compound, symmetry, case, method, remark, result, experimental value
cubic As4Co3IrTi4, P-43m, -, mBJ, -, theoretical band gap 0.96 eV, -
monoclinic Ag3Au2Mg2Pd5, Cm, under 7.5 GPa pressure, GGA-PBEsol, -, volume 15.0 Å³ per atom, -
MnP-type SV, -, -, GGA-PBEsol, -, density of states within about 0.2 eV of the Fermi level 0.902 states/eV per atom, -
trigonal Al6As8GaSc, P3m1, -, GGA-PBEsol, without LO-TO splitting, highest zone-center phonon frequency 376 cm⁻¹, -
tetragonal CdHg2MgSe4, I-42m, under biaxial strain of +2% in the (110) plane, HSE, -, lattice constant a 6.134 Å; lattice constant c 12.42 Å; density 6.073 g/cm³; mean distance to the nearest neighbour 2.632 Å; shortest distance from Hg to its first shell of neighbours 2.689 Å; longest distance from Hg to its first shell of neighbours 2.698 Å, -
monoclinic ordered In0.5Al0.5Te, Cm, -, PET-OMAD-S (machine-learned potential), -, formation energy -0.32 eV per atom, -
rhombohedral COS, R3m, -, r²SCAN+D3(BJ), without LO-TO splitting, highest zone-center phonon frequency 2055 cm⁻¹, "COS (R3m): highest zone-centre phonon = 2004 cm⁻¹ (film, 65 K, infrared transmission at normal incidence)"
orthorhombic BCo2Fe, Pnma, under biaxial strain of +1.2% in the (010) plane, r²SCAN, -, net magnetic moment 1.40 μB per atom, -
orthorhombic O3SrZr, Pnma, -1.2% strain applied along the [100] axis, CAM-B3LYP, -, "theoretical smallest direct gap 8.559 eV; energy relative to the unstrained cell 1.410 meV/atom; uniaxial stress, positive in tension -2.696 GPa", -
cubic Br6Rb2Ta, Fm-3m, -, HSE, -, formation energy -1.44 eV per atom, -
trigonal INiO6Rb, P312, under 4.5 GPa pressure, r²SCAN, doubtful, hole mass (harmonic mean over directions) 3.690 m_e, -
trigonal ordered SnS1.2Te0.8, P3m1, under biaxial strain of +0.8% in the (0001) plane, HSE06+D3(BJ), -, density of states within about 0.4 eV of the Fermi level 0.142 states/eV per atom, -
monoclinic IrO8SSe, Cm, -, HSE06+D3(BJ), doubtful: it includes the strain energy of another functional's geometry, formation energy -0.73 eV per atom, -
triclinic Nb2O5, P-1, -, HSE06+D3, -, mean electron effective mass 1.00 electron masses, "Nb2O5 (α): electron mass = 4 m_e (oxygen-deficient, n-type, Seebeck effect)"
monoclinic As2C2F12N2Te4, P21/c, under 0.5 GPa pressure, MS0, -, theoretical band gap 1.70 eV, -
rhombohedral C3Cr5Ga2, R-3m, -, GGA-PBEsol, -, volume 10.3 Å³ per atom, -
gamma-MnS, P63mc, parallel spins, GGA-PBEsol, -, density of states within about 0.4 eV of the Fermi level 0.537 states/eV per atom; spin polarisation near the Fermi level -55.11 %; largest spin moment on one atom 4.284 μB, "MnS (wurtzite, P63mc): ordered moment = 5 μB (for Mn)"
NpSn3, P4/mmm, "+1.5% biaxial strain in the (100) plane, other dimensions held", HISS, -, density of states within about 0.4 eV of the Fermi level 0.396 states/eV per atom; largest spin moment on one atom 3.892 μB, "unstrained NpSn3 (AuCu3 type, Pm-3m): ordered moment = 0.29 μB (for Np, from Mössbauer effect, not neutrons)"
orthorhombic AgBa4NiO8, Cmmm, -, LDA, -, theoretical band gap 0.00 eV, -
rhombohedral In2Si5, R-3m, -, GGA-PBEsol, -, volume 18.9 Å³ per atom, -
orthorhombic InPd2Pt6, Imm2, under biaxial strain of +1.5% in the (100) plane, GGA-PBEsol, -, "density of states within about 0.2 eV of the Fermi level 1.024 states/eV per atom; energy relative to the unstrained cell 4.079 meV/atom; mean in-plane stress, positive in tension 2.673 GPa", -
orthorhombic FeNb8, Fmmm, under 4 GPa pressure, GGA-PBEsol, -, volume 16.3 Å³ per atom, -
monoclinic Pb6SSe2Te3, C2/m, -, LAK, doubtful, hole mass (harmonic mean over directions) 0.182 m_e, -
tetragonal CdPb4S4Te, I4/m, "[100] axis strained by +1%, remaining dimensions unchanged", r²SCAN, doubtful, hole mass (harmonic mean over directions) 0.428 m_e, -